First-principles data

Within DFT (r2SCAN), the cesium silver telluride CsAg₅Te₃ (P4₂/mnm) is found to have a cell length a of 14.787 Å and a c of 4.605 Å. As measured, CsAg5Te3 (P42/mnm) has a = 14.67, c = 4.6 Å. Tl2O3 (Ia-3) was studied in PBE0, where its volume equals 14.6 Å³/atom. As measured, it has a volume of 14.65 Å³/atom (diffraction). MgZn2-type Ru₂Gd was studied in BEEF-vdW, with its ensemble's spread, where its ΔHf equals -0.26 eV per atom. As measured, it has a formation enthalpy of -65.1 kJ/mol (powder, direct synthesis calorimetry). monoclinic tungsten dioxide was studied in PET-OMATPES (a learned potential that was trained on r2SCAN), at its own relaxed structure and not DFT's, where its volume equals 11.2 Å³/atom. When it is measured, the volume is 11.09 Å³/atom (diffraction). Within r2SCAN+D4, CdCl2-type manganese(II) chloride is found to have a ΔHf of -1.67 eV per atom. In the lab, it shows a formation enthalpy of -482.4 kJ/mol (298 K). cubic europium(II) fluoride was studied in r2SCAN+D4 (remark: without LO-TO splitting), where its highest phonon wavenumber at q = 0 (without LO–TO splitting) equals 290 cm^-1. Ruddlesden-Popper strontium orthotitanate was studied in PBEsol, harmonic, on the crystal relaxed again in that (remark: without LO-TO splitting), where its highest phonon wavenumber at q = 0 (without LO–TO splitting) equals 558 cm^-1. Measurements on it find a highest zone-centre phonon of 578 cm⁻¹ (powder, Raman). zinc-blende ZnS was studied in DFT (LDA), where its B0 equals 86 GPa. In the lab, ZnS (F-43m) shows a bulk modulus of 77.1 GPa (cubic).